Calculated properties

K2MgCdP2 (space group P-4m2, #115) (lattice parameters set to K2MgCdAs2 values) was studied in HSE06 hybrid DFT, where its theoretical energy band gap equals 1.52 eV.
orthorhombic LaGaO3 (space group Pnma) (-0.75% biaxial strain in the (001) plane) was studied in HISS, where its theoretical energy band gap equals 6.40 eV. When unstrained LaGaO3 (orthorhombic perovskite, Pnma) is measured, the band gap is 4.4 eV.
Within HSE06 hybrid DFT, Ga2AlBP4 (space group P3m1, #156) (under biaxial strain of +1.5% in the (10-10) plane) is found to have a theoretical energy band gap of 1.32 eV.
NiGe (space group P4/nmm) (-1.5% biaxial strain in the (110) plane) was studied in DFT-LDA, where its theoretical energy band gap equals 0.00 eV.
Al3As2Sb (space group P31m, #157) was studied in r2SCAN0, where its theoretical energy band gap equals 2.52 eV.
Within HSEsol, Mg3ZnO4 (space group C2/m) (at 4.5 GPa) is found to have a theoretical energy band gap of 5.24 eV.
Within r2SCAN+rVV10, germanium (space group Pbam, #55) is found to have a theoretical energy band gap of 0.61 eV.
Within optB88-vdW, AgCu8 (space group I4/mmm, #139) is found to have a theoretical energy band gap of 0.00 eV.
Within DFT (PBEsol), BaCu4As2 (space group Cmmm, #65) (pressurized to 20 GPa) is found to have a theoretical energy band gap of 0.00 eV.
RbNaMg2As2 (space group P4mm, #99) was studied in HSE06 hybrid DFT, where its theoretical energy band gap equals 1.44 eV.
RbPtF6 (space group R-3m, #166) was studied in optB88-vdW, where its theoretical energy band gap equals 0.00 eV.
ilmenite-type ZnSnO3 (space group R-3) was studied in HSE06 hybrid DFT, where its theoretical energy band gap equals 3.36 eV. Measurements on it find a band gap of 3.7 eV (powder, optical absorption).
Mg4SnSe2Te3 (space group R3m, #160) (+2% biaxial (0001) strain at constant perpendicular cell length) was studied in DFT (PBEsol), where its theoretical energy band gap equals 0.00 eV.
Ba2Cu2STe2 (space group C2/m, #12) was studied in LC-ωPBE, where its theoretical energy band gap equals 6.07 eV.
Within CAM-B3LYP, CaVZnF6 (space group P312) (+3.6% biaxial strain in the (0001) plane, other dimensions held) is found to have a theoretical energy band gap of 6.07 eV.
AlBN2 (space group Cm, #8) was studied in HSE12, where its theoretical energy band gap equals 4.01 eV.
Ti2Ru5Ir (space group Amm2, #38) was studied in BEEF-vdW, where its theoretical energy band gap equals 0.00 eV.
Within B3PW91, KGaSi (space group P63/mmc, #194) is found to have a theoretical energy band gap of 1.23 eV.
MgTl2O2 (space group R-3m, #166) was studied in HSEsol, where its theoretical energy band gap equals 1.27 eV.
Within HSE03, TaGeP (space group P4/nmm, #129) is found to have a theoretical energy band gap of 0.00 eV.
Within MS1, GaAlSb2 (space group Pmc21, #26) is found to have a theoretical energy band gap of 0.73 eV.
Within TASK, InAlGa2P4 (space group Amm2, #38) (lattice parameters set to InAlGa2As4 values) is found to have a theoretical energy band gap of 1.85 eV.
Within HSE06 hybrid DFT, Cu2HgSiSe4 (space group I-42m, #121) is found to have a theoretical energy band gap of 0.94 eV.
Within DFT (PBEsol), YAl2N3 (space group Cmc21, #36) is found to have a theoretical energy band gap of 2.19 eV.